DFT results

compound; space group; case; lab value; method; remark; result
tetragonal CuInSn; P42/mmc, no. 131; -; -; DFT (r2SCAN); -; "electronic density of states near the Fermi level (within about 0.2 eV) 0.311 states/eV per atom; Drude plasma energy ħω_p averaged over directions 7.523 eV; basal-plane Drude plasma energy ħω_p 7.632 eV; Drude plasma energy ħω_p along the c axis 7.300 eV; orientation-averaged ρλ product 10.55 10⁻¹⁶ Ω m²; bulk resistivity × MFP, basal plane 10.29 10⁻¹⁶ Ω m²"
β-Cu2HgI4; I-42m, no. 121; +1.5% uniaxial strain along [001]; unstrained Cu2HgI4 (I-42m): volume 32.45 Å³/atom (diffraction); TM; -; atomic volume 31.7 Å3/atom
Pt2AgZn; P4/mmm; -; -; hybrid DFT (HSE06); -; atomic volume 15.2 Å3/atom
rhombohedral CdHfO3; R-3, no. 148; on the lattice of CaHfO3; -; DFT (PBEsol); -; "lowest zone-center optical phonon frequency (negative if imaginary) 96.53 cm^-1; average electronic part of the relative permittivity 4.772; n_avg (long-wavelength limit, mean over directions) 2.184; optical birefringence (extraordinary minus ordinary) -0.068"
scheelite ZrGeO4; -; -; -; DFT (PBEsol); -; "polycrystalline shear modulus in the Voigt-Reuss-Hill approximation 92.10 GPa; VRH-averaged elastic modulus E 242.9 GPa; elastic stiffness coefficient c11 407.2 GPa; elastic stiffness coefficient c12 174.8 GPa; elastic stiffness coefficient c13 136.9 GPa; elastic stiffness coefficient c33 323.6 GPa"
orthorhombic ordered Mg0.5Cd0.5O; Pmmn, no. 59; -; -; DFT (PBEsol); -; "hole effective mass m_h* harmonically averaged over directions 1.296 m_0; polycrystalline shear modulus in the Voigt-Reuss-Hill approximation 70.42 GPa; VRH-averaged elastic modulus E 182.5 GPa; Poisson's ratio (Hill) 0.296; polycrystalline P-wave velocity 6.258 km s⁻¹"
antiperovskite Ca3SnO; -; -1.5% uniaxial strain along [111]; -; DFT (PBEsol); without LO-TO splitting; maximum zone-center phonon frequency (no LO-TO splitting) 307 cm^-1
tetragonal ZnAs2; I4122, no. 98; -; ZnAs2 (P21/c): density 5.08 g/cm³; DFT (r2SCAN); -; "density 5.553 g/cm^3; mean nearest-neighbour distance 2.474 Å; a-axis lattice constant 7.650 Å; c-axis lattice parameter 4.399 Å; avg. NN distance at the Zn site (4 neighbors) 2.554 Å"